Calculated properties

## platinum diarsenide (PtAs₂) (Pa3̄, No. 205)
HSEsol results
volume: 17 Å3/atom
measured: volume = 17.70 Å³/atom (diffraction)

## strontium boride (SrB₆) (Pm3̄m, No. 221)
r2SCANh results
volume: 10 Å3/atom

## AlB2-type YB2 (P6/mmm)
HSE06+D3 results
volume: 12 Å3/atom
measured: volume = 11.98 Å³/atom (diffraction)

## rhombohedral S (R-3)
revPBE+D3 results
volume: 21 Å3/atom
measured: volume = 24.10 Å³/atom (diffraction)

## sinoite (disilicon dinitride oxide)
HSE06+D3 results
volume: 12 Å3/atom
measured: volume = 11.82 Å³/atom (diffraction)

## La₃LuSe₆ (Pnnm, No. 58)
rVV10 results
volume: 28 Å3/atom
measured: volume = 26.68 Å³/atom (193 K, diffraction)

## cubic elpasolite Cs₂KMnF₆
DFT (PBEsol) results
volume: 18 Å3/atom

## chromium monoboride (CrB) (Cmcm, No. 63)
rVV10 results
volume: 8 Å3/atom
measured: volume = 8.55 Å³/atom (diffraction)

## bixbyite yttrium sesquioxide
rVV10 results
volume: 15 Å3/atom
measured: volume = 14.90 Å³/atom (295 K, diffraction)

## A-type dipraseodymium trioxide
r2SCAN+D4 results
volume: 16 Å3/atom
measured: Pr2O3 (P321): volume = 15.40 Å³/atom (diffraction)

## barite-type strontium sulphate
revTPSS results
volume: 13 Å3/atom
measured: volume = 12.83 Å³/atom (diffraction)

## alpha-beryllium dihydride
revPBE+D3 results
volume: 7 Å3/atom
measured: volume = 8.09 Å³/atom (diffraction)

## Tl6SeI4 (P4/mnc)
r2SCAN+D3 results
volume: 37 Å3/atom
measured: volume = 37.04 Å³/atom (diffraction)

## MoSi2-type OsAl₂
optB86b-vdW results
volume: 14 Å3/atom

## PbCuAsS₃ (Pmn2₁, No. 31)
rev-vdW-DF2 results
volume: 23 Å3/atom
measured: volume = 22.44 Å³/atom (diffraction)

## face-centered tetragonal indium metal
DFT (LDA) results
volume: 25 Å3/atom
measured: volume = 26.02 Å³/atom (diffraction)

## rutile GeO2 (P42/mnm)
revPBE+D3 results
volume: 10 Å3/atom
measured: volume = 9.22 Å³/atom (diffraction)

## Mn₄Nb₂O₉ (P3̄c1, No. 165)
r2SCANh results
volume: 12 Å3/atom
measured: volume = 10.96 Å³/atom (diffraction)

## potassium trihydrogen selenite (KH₃Se₂O₆) (Pbcn, No. 60)
PBE+D3 results
volume: 13 Å3/atom

## Ni3Sn4 (C2/m)
rVV10 results
volume: 19 Å3/atom
measured: volume = 17.86 Å³/atom (diffraction)

## orthophosphoric acid (H₃PO₄) (P2₁/c, No. 14)
SCAN results
volume: 10 Å3/atom
measured: volume = 10.02 Å³/atom (diffraction)

## 6H-B Ba₃NiSb₂O₉
PBE+U results
volume: 14 Å3/atom
measured: volume = 14.15 Å³/atom (diffraction)

## zinc-blende CdSe (F-43m)
HSE06+D3 results
volume: 28 Å3/atom
measured: CdSe (P63mc): volume = 28.05 Å³/atom (diffraction)

## BeBr2 (Ibam)
revTPSS results
remark: it relaxed far from the starting structure
volume: 43 Å3/atom
measured: volume = 26.77 Å³/atom (diffraction)